Hf3V2N6 (R-3m) by PBEsol => density ρ 9.81 g/cm^3, decomposition energy ΔE$_d$ (compound minus competing phases) 111 meV per atom, total density of states (TDOS) at E$_F$ 0.27 per eV per atom
CeTi$_7$O$_{16}$ (Cm, no. 8) by r2SCAN => E$_f$ -3.33 eV per atom
CaZr$_6$C$_2$ (P$\bar{3}$m1, no. 164), He interstitial by r2SCAN => binding energy E$_b$ of one inserted He atom -1.32 eV, ΔV on adding one He atom 3.9 Å³
Li$_2$SrCaMgSiN$_4$ (P2$_1$/m, no. 11) by r2SCAN+U ΔSCF, scaled to measurement => estimated lowest 4f→5d absorption energy of Ce³⁺ 1.15 eV
Ni$_7$Al$_2$O$_{10}$ (Pmma, no. 51) by r2SCAN+U => B$_0$ 208 GPa
chalcopyrite CuAlS2 (I-42d) by r2SCAN => net magnetization 0.00 μB/atom
HfTaSnB$_3$ (Cmcm, no. 63), (010) slab by r2SCAN => surface energy per unit area 0.33 J/m²
SrPd (Fm$\bar{3}$m, no. 225) by r2SCAN+rVV10 => E$_f$ -0.37 eV per atom
Ca$_2$AlN (Cmcm, no. 63) by a learned potential, on a structure that the potential relaxed and DFT didn't => mean atomic volume of the structure optimised with a machine-learned potential and not with DFT 20.89 Å³ per atom, MLFF formation energy E$_{form}$ of the MLFF-optimised structure without DFT re-optimisation -0.591 eV per atom, machine-learned force field energy above the hull of competing phases (MLFF-optimised geometry, not optimised by DFT) 224 meV per atom
half-Heusler ZrNiGe (F-43m), (111) surface, no spin by r2SCAN+rVV10 => surface energy per unit area 2.32 J/m²
Cs$_2$In$_2$Al (Immm, no. 71) by r2SCAN+rVV10 => B$_0$ 21 GPa
TlVO3 (P-1) by r2SCAN => net magnetization 0.00 μB/atom
CaAl$_2$Si$_2$O$_7$(OH)$_2$·H$_2$O (Pna2$_1$, no. 33) by r2SCAN => E$_f$ -2.57 eV per atom; vs measured: CaAl2Si2O7(OH)2(H2O) (lawsonite, Cmcm): formation enthalpy -4859 kJ/mol (298 K)
cristobalite-type phosphorus oxynitride (I2$_1$2$_1$2$_1$, no. 24), (001) slab by r2SCAN => surface energy per unit area 1.42 J/m²
CuGa3O5 (P21/m) by r2SCAN+U+rVV10 => B$_0$ 180 GPa
Ca4NiHf3O12 (P-1) by r2SCAN+U => density ρ 6.53 g/cm^3, decomposition energy ΔE$_d$ (compound minus competing phases) 50 meV per atom
Cd$_5$ZnO$_6$ (C2/m, no. 12) by HSE06 => volume 12.5 Å³ per atom
Zn$_8$Ga$_2$O$_{11}$ (P$\bar{3}$m1, no. 164) by r2SCAN => volume 10.3 Å³ per atom
silver aluminium telluride (P$\bar{4}$m2, no. 115) by r2SCAN+rVV10 => calculated band gap 1.09 eV; vs measured: AgAlTe2 (I-42d): band gap 2.27 eV
ZnBe$_2$N$_2$ (R$\bar{3}$m, no. 166) by r2SCANh => net magnetization 0.00 μB/atom
Ti6NiPd (P4mm) by r2SCAN => maximum on-site magnetic moment 0.53 Bohr magnetons, μ$_{0M}$ 0.00 T, Fermi-level spin polarization magnitude 0.00 %, lowest energy among non-FM spin configurations, referenced to FM -8 meV per magnetic atom
ScAs$_5$O$_{14}$ (P2$_1$, no. 4) by r2SCAN => density ρ 3.77 g/cm^3, decomposition energy ΔE$_d$ (compound minus competing phases) 33 meV per atom, crystal binding energy relative to isolated atoms 4.46 eV per atom
GdLu$_2$Al$_5$O$_{12}$ (I$\bar{4}$2d, no. 122) by r2SCAN+rVV10 => shear modulus 114 GPa, Young's modulus E 287 GPa
BaHf$_8$C$_4$O$_8$ (P$\bar{3}$m1, no. 164) by r2SCAN => volume 15.6 Å³ per atom
cerium dialuminide (I4$_1$/amd, no. 141) by r2SCAN => volume 24.6 Å³ per atom; vs measured: CeAl2 (Fd-3m): volume 21.74 Å³/atom (diffraction)
Tl$_6$Cd$_2$Br$_3$Cl$_7$ (Pm, no. 6), S substitutional on Cl by the study of a defect (r2SCAN+rVV10, against HSE06's band edges, with one trapped carrier's self-interaction removed) => mid-gap defect formation energy in the most favourable chemical-potential limit -0.24 eV
ordered Hf$_{0.4}$Zr$_{0.6}$Ge (Cmcm, no. 63) by r2SCAN => shear modulus 69 GPa, Young's modulus E 177 GPa
SrAgSeF (P4/nmm, no. 129) by r2SCAN+rVV10 => net magnetization 0.00 μB/atom
Cd$_5$I$_8$ (P2/m, no. 10) by r2SCAN+rVV10 => volume 37.6 Å³ per atom
Rb$_3$NbTeS$_3$ (F$\bar{4}$3m, no. 216) by HSE06 => calculated direct gap E$_g$^dir 2.43 eV
Ti$_2$TcAl (Pmma, no. 51), (001) slab, slab: large by r2SCAN => ΔE_Cl* (r2SCAN) -2.06 eV, energy of adsorption of OH (r²SCAN meta-GGA) -1.90 eV, r2SCAN adsorption energy of Cl relative to that of OH -0.15 eV
CaIrSn$_2$ (Cmcm, no. 63), (010) slab by RPBE (remark: on (010), C next to Ca, H to Ca and Sn) => RPBE activation energy for CH$_4$ dissociation from the gas phase 1.78 eV, RPBE transition-state energy for CH$_4$ dissociation 1.78 eV, DFT-RPBE energy of side-by-side CH$_4$ dissociation products 1.58 eV